Computed values

Formula	Space group	measured	Functional	Remark	Result
CsKNaI3	C2/m	-	MACE-MPA-0 (machine-learned potential)	-	shear modulus (Hill average) 5.42 GPa; Young's modulus (Hill average) 13.96 GPa; highest zone-centre vibration of the computed cell 131.6 cm⁻¹; energy of mixing from CsK2I3 and CsNa2I3 in the P-3m1 structure 10.18 meV/atom; Poisson's ratio (Hill average) 0.288; longitudinal speed of sound in a polycrystal 2.298 km/s
Cu6Co	R-3m	-	PET-OMat-S (machine-learned potential)	-	shear modulus (Hill average) 54.31 GPa; Young's modulus (Hill average) 145.4 GPa; elastic constant C11 247.9 GPa; elastic constant C12 115.8 GPa; elastic constant C13 91.18 GPa; elastic constant C33 257.0 GPa
Al4Ga4N7As	Cm	-	PET-OMAD-S (machine-learned potential)	-	shear modulus (Hill average) 83.53 GPa; Young's modulus (Hill average) 212.6 GPa; Poisson's ratio (Hill average) 0.273; Vickers hardness (empirical estimate) 12.61 GPa
geikielite (MgTiO3)	R-3	-	DFT-r2SCAN	-	shear modulus (Hill average) 96.77 GPa; Young's modulus (Hill average) 246.6 GPa; elastic constant C11 349.0 GPa; elastic constant C12 147.5 GPa; elastic constant C13 94.36 GPa; elastic constant C33 286.5 GPa
Cu2ZrSTe2	C2/m	-	DFT-PBEsol	-	shear modulus (Hill average) 22.37 GPa; Young's modulus (Hill average) 58.49 GPa; Poisson's ratio (Hill average) 0.307; longitudinal speed of sound in a polycrystal 3.595 km/s; transverse speed of sound in a polycrystal 1.897 km/s; elastic Debye temperature 223.6 K
Cd2AlGa6Pd6	R-3	-	MACE-MPA-0 (machine-learned potential)	-	shear modulus (Hill average) 27.53 GPa; Young's modulus (Hill average) 75.12 GPa; highest zone-centre vibration of the computed cell 278.5 cm⁻¹; energy of mixing from Pd2Ga2Al and Pd2Ga2Cd in the P-3m1 structure -3.364 meV/atom; Poisson's ratio (Hill average) 0.365; longitudinal speed of sound in a polycrystal 3.973 km/s
Y2SrO4	Fd-3m	Y2SrO4 (Pnma): shear modulus = 64 GPa (polycrystal, 99% dense, ultrasonic pulse-echo), Young's modulus = 162 GPa (polycrystal, 99% dense, ultrasonic pulse-echo)	DFT-HSE06	-	shear modulus (Hill average) 43.76 GPa; Young's modulus (Hill average) 116.7 GPa; elastic constant C11 153.6 GPa; elastic constant C12 98.67 GPa; elastic constant C44 59.83 GPa; Poisson's ratio (Hill average) 0.334
NbP4	C2/c	-	PET-OMAD-S (machine-learned potential)	-	shear modulus (Hill average) 80.14 GPa; Young's modulus (Hill average) 197.8 GPa; highest zone-centre vibration of the computed cell 484.8 cm⁻¹; Poisson's ratio (Hill average) 0.234; longitudinal speed of sound in a polycrystal 7.389 km/s; transverse speed of sound in a polycrystal 4.353 km/s
V2NiMnO7	C2	-	PET-OMat-S (machine-learned potential)	not the ground state	shear modulus (Hill average) 38.09 GPa; Young's modulus (Hill average) 102.5 GPa; highest zone-centre vibration of the computed cell 850.1 cm⁻¹; energy of mixing from Ni2V2O7 and Mn2V2O7 in the C2/m structure -0.730 meV/atom; Poisson's ratio (Hill average) 0.345; longitudinal speed of sound in a polycrystal 6.442 km/s
MoLu2O6	I-42m	-	PET-MAD-S 1.6 (machine-learned potential)	-	shear modulus (Hill average) 44.82 GPa; Young's modulus (Hill average) 121.0 GPa; elastic constant C11 167.3 GPa; elastic constant C12 123.8 GPa; elastic constant C13 100.7 GPa; elastic constant C33 229.9 GPa
Zn3CuCdMgO6	P3	-	SevenNet-0 (machine-learned potential)	-	shear modulus (Hill average) 28.20 GPa; Young's modulus (Hill average) 78.58 GPa; highest zone-centre vibration of the computed cell 498.2 cm⁻¹; energy of mixing from MgCd2Zn3O6 and MgCu2Zn3O6 in the P31m structure 0.556 meV/atom; Poisson's ratio (Hill average) 0.393; longitudinal speed of sound in a polycrystal 5.532 km/s
ZrMn6AlSn5	P-6m2	-	SevenNet-0 (machine-learned potential)	-	shear modulus (Hill average) 48.94 GPa; Young's modulus (Hill average) 124.6 GPa; elastic constant C11 147.5 GPa; elastic constant C12 56.53 GPa; elastic constant C13 51.39 GPa; elastic constant C33 220.4 GPa
Bi2MnMgS4Br2	C2/m	-	PET-OMat-S (machine-learned potential)	not the ground state	shear modulus (Hill average) 18.58 GPa; Young's modulus (Hill average) 47.11 GPa; Poisson's ratio (Hill average) 0.268; longitudinal speed of sound in a polycrystal 3.306 km/s; transverse speed of sound in a polycrystal 1.861 km/s; elastic Debye temperature 212.8 K
GaAlIn8P4Sb6	C2	-	MACE-MPA-0 (machine-learned potential)	-	shear modulus (Hill average) 21.41 GPa; Young's modulus (Hill average) 56.37 GPa; highest zone-centre vibration of the computed cell 332.8 cm⁻¹; energy of mixing from In4AlP2Sb3 and In4GaP2Sb3 in the Imm2 structure -0.608 meV/atom; Poisson's ratio (Hill average) 0.317; Vickers hardness (empirical estimate) 3.232 GPa
Cu4AlGa3Te8	C2	-	SevenNet-0 (machine-learned potential)	-	shear modulus (Hill average) 15.95 GPa; Young's modulus (Hill average) 43.10 GPa; highest zone-centre vibration of the computed cell 289.0 cm⁻¹; energy of mixing from CuGaTe2 and CuAlTe2 in the I-42d structure -1.723 meV/atom; Poisson's ratio (Hill average) 0.351; longitudinal speed of sound in a polycrystal 3.524 km/s
IrLi2Si3	P63/mmc	-	MACE-MPA-0 (machine-learned potential)	-	shear modulus (Hill average) 47.90 GPa; Young's modulus (Hill average) 122.2 GPa; elastic constant C11 128.0 GPa; elastic constant C12 57.60 GPa; elastic constant C13 56.05 GPa; elastic constant C33 250.6 GPa
AlKS2	C2/c	-	DFT-PBEsol	-	shear modulus (Hill average) 9.81 GPa; Young's modulus (Hill average) 25.01 GPa; Poisson's ratio (Hill average) 0.274; longitudinal speed of sound in a polycrystal 3.899 km/s; transverse speed of sound in a polycrystal 2.175 km/s
TaPd3	Pmmn	-	PET-OMat-S (machine-learned potential)	-	shear modulus (Hill average) 81.20 GPa; Young's modulus (Hill average) 215.7 GPa; Poisson's ratio (Hill average) 0.328; longitudinal speed of sound in a polycrystal 4.871 km/s; transverse speed of sound in a polycrystal 2.465 km/s; elastic Debye temperature 329.7 K
AgHg2GaSe4	I-42m	-	PET-OMat-S (machine-learned potential)	-	shear modulus (Hill average) 15.62 GPa; Young's modulus (Hill average) 42.00 GPa; elastic constant C11 57.98 GPa; elastic constant C12 39.35 GPa; elastic constant C13 38.72 GPa; elastic constant C33 54.62 GPa
CdZn5Hg6Se4Te8	Fmm2	-	Stillinger-Weber (force field)	-	shear modulus (Hill average) 17.76 GPa; Young's modulus (Hill average) 47.63 GPa; highest zone-centre vibration of the computed cell 304.9 cm⁻¹; energy of mixing from Hg3Zn3Se2Te4 and Hg3Cd3Se2Te4 in the Pmm2 structure 7.383 meV/atom; Poisson's ratio (Hill average) 0.341; longitudinal speed of sound in a polycrystal 3.234 km/s
MgS	F-43m	-	DFT-r2SCAN	-	shear modulus (Hill average) 21.51 GPa; Young's modulus (Hill average) 57.74 GPa; elastic constant C11 76.40 GPa; elastic constant C12 53.27 GPa; elastic constant C44 32.54 GPa; Poisson's ratio (Hill average) 0.342
RhSbSe4	C2/m	-	rVV10	-	shear modulus (Hill average) 21.12 GPa; Young's modulus (Hill average) 54.32 GPa; Poisson's ratio (Hill average) 0.286
TiGeTe4	Cmc21	-	SevenNet-0+D3(BJ) (machine-learned potential)	-	shear modulus (Hill average) 4.88 GPa; Young's modulus (Hill average) 13.89 GPa; Poisson's ratio (Hill average) 0.424
Hg2Zn2SeTe2S	P1	-	Stillinger-Weber (force field)	-	shear modulus (Hill average) 22.53 GPa; Young's modulus (Hill average) 60.21 GPa; highest zone-centre vibration of the computed cell 400.3 cm⁻¹; energy of mixing from Zn4SeTe2S and Hg4SeTe2S in the Cm structure 5.544 meV/atom; Poisson's ratio (Hill average) 0.336; longitudinal speed of sound in a polycrystal 3.654 km/s